Simulation summary

Compound  Symmetry  Method  Volume per atom [A^3/atom]  observed
SrSe2O5  P-1  r²SCAN  16.1  -
CaCu3Pt4O12  Im-3  r²SCAN  10.6  volume = 10.50 Å³/atom (diffraction)
Sr2TiO(AsO4)2  No. 9  r²SCAN  13.1  -
barium cerium iodide BaCeI4  No. 15  r²SCAN+U  42.3  volume = 40.05 Å³/atom (diffraction)
Cd2OS  No. 122  r²SCAN  20.3  -
PaCl5  C2/c  r²SCAN+rVV10  29.9  volume = 30.38 Å³/atom (diffraction)
Ag2HgSiTe2Se2  No. 5  r²SCAN+rVV10  27.6  -
calcium zirconium oxide Ca2Zr7O16  No. 148  r²SCAN  12.4  -
Sr2V3O8(OH)  No. 11  r²SCAN+U  12.6  volume = 12.64 Å³/atom (293 K, diffraction)
sodium manganese phosphide NaMnP  No. 129  r²SCAN  18.7  -
BaC2O4·H2O  No. 12  r²SCAN  11.7  volume = 11.55 Å³/atom (293 K, diffraction)
K2NiF4-type Cs2CdCl4  I4/mmm  r²SCAN+rVV10  33.0  volume = 33.36 Å³/atom (diffraction)
tantalum vanadium oxide TaVO4  No. 13  r²SCAN+U  10.9  -
barium azide (Ba(N3)2)  No. 11  r²SCAN  16.2  -
barium ruthenium fluoride BaRuF6  No. 166  r²SCAN  14.6  -
Ca2MoO4  Pbca  r²SCAN+U  13.2  -